WMoS2Se2 in No. 6 / r2SCAN+D3(BJ) (remark: doubtful) / electron effective mass m* 0.63 m₀
Hf3C2N in Immm, (010) surface, 6.8 Å film / DFT (PBEsol) / average nearest-neighbor distance ⟨d_NN⟩ 2.231 Å / film thickness measured between the outermost atomic centers 4.610 Å / separation of the closest pair of atoms 2.180 Å
ramsdellite MnO2 / PW91 (remark: not the ground state) / maximum site-projected spin moment 2.741 μB; vs lab value: MnO2 (rutile, P42/mnm): ordered moment 2.34 μB (for Mn, neutron scattering)
zinc-blende AlAs, (110) surface plane, t_film = 18.1 Å / DFT (r2SCAN) / ionization energy 5.63 eV; vs lab value: AlAs (F-43m): ionisation energy 6 eV
GaAlO3 in No. 161 / DFT (PBE) / mean atomic volume 9.5 Å^3/atom
In2Si2O7 in No. 12 / HSE06@PBE / theoretical largest E_g near the Fermi energy 4.656 eV / theoretical HOMO-LUMO gap 4.656 eV
Ga6Al2P7As in No. 156, neutral P-on-Ga antisite (P_Ga) (site 2 of 6), calculated in a cell of 48 atoms / HSE06@PBE / theoretical HOMO-LUMO gap 0.603 eV
TaSi2C3 in P3m1, Cr substituting for Ta (site 2 of 2), 1 in 8 / DFT (PBEsol) (remark: doubtful) / maximum site-projected spin moment 1.224 μB